Formula, Space group, Case, measured, Method, Result
MnP-type PdGe, Pnma, species: O2, -, r2SCAN, energy given off on taking up O2 5.35 eV per molecule; mass that the first step takes up as O2 8.9 %
LiMg2Ni2Sb2, "P-4m2, no. 115", -, -, r2SCAN, formation energy -0.44 eV/atom
BaSn(BO3)2, "R-3, no. 148", -, -, r2SCAN+rVV10, net magnetic moment 0.00 μB/atom
Zr3Pt, Pm-3n, "wavelength: 633, thickness: 10", -, r2SCAN, least plasma energy over polarisations 4.09 eV; reflectance at 633 nm 65 %; plasmonic quality −ε1/ε2 at 633 nm 0.24; lightness L* 85; redness a* -1; yellowness b* 0.00
La3Cd2C, "P4132, no. 213", -, -, "r2SCAN, from the Fermi surface", mean plasma frequency 1.96 eV
Rb3TlF4, "Pm-3m, no. 221", -, -, r2SCAN, mean electron effective mass 0.74 m_e
LiFe2NbO6, "R3, no. 146", -, -, r2SCAN+U, volume 10.6 Å³/atom
La3LuSe6, "Pnnm, no. 58", -, "band gap = 1.26 eV (powder, diffuse reflectance)", HSE06, computed least direct gap 1.01 eV